{"compound": "NaLiS2", "space_group": "P63/mmc, No. 194", "system": "uniaxial strain ∥ [1-100]: +1.6%", "method": "PET-OMAD-S (machine-learned potential)", "volume [Å³ per atom]": 19.2}
{"compound": "Ba2Pt5Pd5", "space_group": "Cmmm", "system": "-2.25% biaxial strain in the (001) plane", "method": "PET-OMat-S (machine-learned potential)", "volume [Å³ per atom]": 19.2}
{"compound": "WNbAlN3", "space_group": "P-62c, No. 190", "method": "DFT-PBE", "volume [Å³ per atom]": 10.9}
{"compound": "t-zirconium oxide", "system": "uniaxial strain ∥ [001]: -1.5%", "method": "DFT-PBEsol", "volume [Å³ per atom]": 11.0, "experimental value": "unstrained ZrO2 (P42/nmc): volume = 11.13 Å³/atom (diffraction)"}
{"compound": "Pd4Ni3", "space_group": "R-3m", "system": "no spin", "method": "DFT-PBEsol", "volume [Å³ per atom]": 12.9}
{"compound": "InGaN2", "space_group": "P3m1, No. 156", "system": "P3m1 site ordering, fraction of unlike pairs = 50%", "method": "GFN1-xTB (tight binding)", "volume [Å³ per atom]": 15.0}
{"compound": "SnCdO2", "space_group": "P4mm, No. 99", "system": "at 6 GPa", "method": "CHGNet 0.3.0+D3(BJ) (machine-learned potential)", "volume [Å³ per atom]": 13.9}
{"compound": "ThAl2", "space_group": "P6/mmm", "system": "+2.4% uniaxial strain along [0001]", "method": "LDA+SOC", "volume [Å³ per atom]": 22.5, "experimental value": "unstrained ThAl2 (P6/mmm): volume = 23.13 Å³/atom (diffraction)"}
{"compound": "Sn2Si7C", "space_group": "P1, No. 1", "system": "biaxially strained by +2.4% in the (001) plane", "method": "SevenNet-l3i5 (machine-learned potential)", "remark": "doubtful: it relaxed to a cell whose proportions differ from the given one's by over 8%", "volume [Å³ per atom]": 20.9}
{"compound": "MnFeB2O6", "space_group": "P-1", "method": "PBE+U", "volume [Å³ per atom]": 9.4}
{"compound": "PbTa3C2Ge2", "space_group": "Cmm2", "method": "DFT-r2SCAN", "volume [Å³ per atom]": 19.9}
{"compound": "MnZrO3", "space_group": "R-3", "system": "+1.6% uniaxial strain along [1-100]", "method": "DFT-PBEsol", "volume [Å³ per atom]": 12.0}
{"compound": "Sn3Si7", "space_group": "R3m, No. 160", "method": "GFN1-xTB (tight binding)", "volume [Å³ per atom]": 24.8}
{"compound": "SrCl2", "space_group": "P42/mnm", "method": "MACE-MPA-0 (machine-learned potential)", "volume [Å³ per atom]": 34.8, "experimental value": "SrCl2 (Fm-3m): volume = 28.23 Å³/atom (diffraction)"}
{"compound": "B2 AuZn", "method": "DFT-PBE", "volume [Å³ per atom]": 16.1, "experimental value": "volume = 16.23 Å³/atom (diffraction)"}
{"compound": "LiV2O5", "space_group": "Pmmn", "method": "DFT-r2SCAN", "volume [Å³ per atom]": 11.5, "experimental value": "LiV2O5 (Cmcm): volume = 12.53 Å³/atom (diffraction)"}